## ZrY2Si2 in P4/mbm
r²SCAN results
enthalpy of formation: -0.77 eV per atom

## Ga15V48BC15N in P1
r²SCAN results
mass density: 6.48 g/cm3
energy above the lowest-energy combination of other phases: 29 meV atom⁻¹
crystal binding energy relative to isolated atoms: 5.41 eV per atom
density of states at the Fermi level: 0.54 per eV per atom

## NiIr2O6 in P321
r²SCAN results
shear modulus μ: 117 GPa
Young's modulus: 303 GPa

## Cr4YC4 in I4/m
r²SCAN results
shear modulus μ: 108 GPa
Young's modulus: 275 GPa

## Al2In7K7S16 in P1
r2SCAN+rVV10 results
magnetic moment: 0.00 μ_B/atom

## IrTaSi in Pnma
r²SCAN results
mass density: 15.14 g/cm3
energy above the lowest-energy combination of other phases: -172 meV atom⁻¹
crystal binding energy relative to isolated atoms: 7.46 eV per atom
density of states at the Fermi level: 0.17 per eV per atom

## ZrGe7O16 in P2
HSE results
mass density: 3.51 g/cm3
energy above the lowest-energy combination of other phases: 65 meV atom⁻¹

## Mo11Ta12CuO48 in Cmmm
r2SCAN+U results
highest magnetic moment on any atom: 1.74 Bohr magnetons
magnetic polarization J: 0.00 T
E(lowest non-FM order) − E(FM): -48 meV per magnetic atom

## AlMg2Ge2P5 in C2221
derived from HSE06, and from the study of doping limits (r2SCAN, against HSE06's band edges) results
separation of the n-type and p-type Fermi-level pinning energies: 0.53 eV

## Gd2RbCsO4 in Pmmn
r²SCAN results
magnetic moment: 0.00 μ_B/atom

## ThSc8Ca3O16 in Pm, (10-1) face
r²SCAN results
surface energy γ: 1.31 J/m²

## YRuSi2 in Cmcm
r²SCAN results
shear modulus μ: 75 GPa
Young's modulus: 190 GPa

## Pr3Cu4Sn4 in Immm, (011) surface
r²SCAN results
surface energy γ: 0.94 J/m²

## WY6O12 in R-3, neutral tungsten-site vacancy
r²SCAN results
change in net spin moment caused by a single vacancy: 0.00 Bohr magnetons

## Ag2Pt in C2/m
r2SCAN+rVV10 results
bulk modulus K: 158 GPa

## GaBe2CuTe4 in Pmn21
r2SCAN+rVV10 results
enthalpy of formation: -0.37 eV per atom

## IrNi45Te32 in Pm
r²SCAN results
atomic volume: 17.8 Å3/atom

## Mn2SiB2 in Cmmm
r²SCAN results
enthalpy of formation: -0.30 eV per atom

## MoNbS in P4/nmm
r2SCAN+rVV10 results
bulk modulus K: 102 GPa

## Os2W3SiC in Fd-3m
GGA-PBEsol results
mass density: 17.60 g/cm3
energy above the lowest-energy combination of other phases: 112 meV atom⁻¹
density of states at the Fermi level: 0.54 per eV per atom

## SnAl4InRh6 in Pmmm
r²SCAN results
mass density: 9.25 g/cm3
energy above the lowest-energy combination of other phases: 48 meV atom⁻¹
crystal binding energy relative to isolated atoms: 5.29 eV per atom
density of states at the Fermi level: 0.25 per eV per atom

## Lu16O23 in P1
r²SCAN results
enthalpy of formation: -3.78 eV per atom

## Zn5Ga16Sn3Sb24 in P2, (001) surface, slab: large
r²SCAN results
hydrogen adsorption energy calculated with the r²SCAN functional: 0.01 eV
oxygen adsorption energy calculated with the r²SCAN functional: 0.59 eV
difference in adsorption energies (H minus O) at the r²SCAN level: -0.58 eV

## Sc4GeTe4 in C2/m
r2SCAN+rVV10 results
atomic volume: 26.5 Å3/atom

## Ti3La2O9 in P-3c1, (01-11) face
r²SCAN results
surface energy γ: 1.18 J/m²

## Zn4O7B2 in F4132, (311) face
r²SCAN results
surface energy γ: 0.87 J/m²

## MgBeSi2N4 in Pc
r²SCAN results
calculated VBM–CBM gap: 5.53 eV

## Sr5GdMg6O11N in P-1
r²SCAN results
mass density: 4.88 g/cm3
energy above the lowest-energy combination of other phases: 128 meV atom⁻¹
crystal binding energy relative to isolated atoms: 5.22 eV per atom

## Os2ThP2 in Pnma
r²SCAN results
mass density: 13.50 g/cm3
energy above the lowest-energy combination of other phases: 14 meV atom⁻¹
crystal binding energy relative to isolated atoms: 6.69 eV per atom

## Co2TcO7H3 in P-3
r2SCAN+U+rVV10 results
shear modulus μ: 16 GPa
Young's modulus: 39 GPa

## rock-salt MgS in Fm-3m
r²SCAN results
atomic volume: 17.6 Å3/atom
measured: volume 17.61 Å³/atom (diffraction)

## Mg8Cu16PbSi7Se24S8 in Cm
r2SCANh results
calculated VBM–CBM gap: 1.16 eV